Simulation summary

crystal; space group; system; functional; remark; result; lab value
K2PbHfTe4; P2/m; -; HSE06; without LO-TO splitting; ω_max(Γ) 144 1/cm; -
LiSnBr3; P21/m; -; PBEsol; -; mean atomic volume 31.0 Å3/atom; -
MnPtCu2; I4/mmm; +4.5% uniaxial strain along [110]; PBEsol+DMFT; -; "largest local d moment surviving at long times in the paramagnet 3.877 μB; largest instantaneous d-shell magnetic moment 3.977 μB"; -
TiAs2S6; R3; -; HSE06+D3; -; "theoretical density 2.945 g/cc; mean nearest-neighbour distance 2.192 angstrom; a-axis lattice constant 6.189 angstrom; unit-cell parameter c 19.89 angstrom; avg. distance from As to its 4 NNs 2.208 angstrom"; -
Be3N2; P63/mmc; (0001) plane strained biaxially by -1.2%; r²SCAN; -; mean atomic volume 6.6 Å3/atom; unstrained Be3N2 (Ia-3): volume 6.75 Å³/atom (diffraction)
anatase TiO2; -; (001) plane strained biaxially by -0.8%; GFN1-xTB (tight binding); -; "energy difference ΔE with respect to the unstrained lattice 0.902 meV/atom; average in-plane stress (tensile positive) -1.770 GPa"; -
RuPt; R-3m; -; PET-OMat-S (machine-learned potential); -; lowest ω_opt(Γ) (< 0 if imaginary) 61.84 1/cm; -
Ga2Al4N5P; P3m1; (11-20) plane strained biaxially by +0.75%; PET-OMat-S (machine-learned potential); -; mean atomic volume 12.4 Å3/atom; -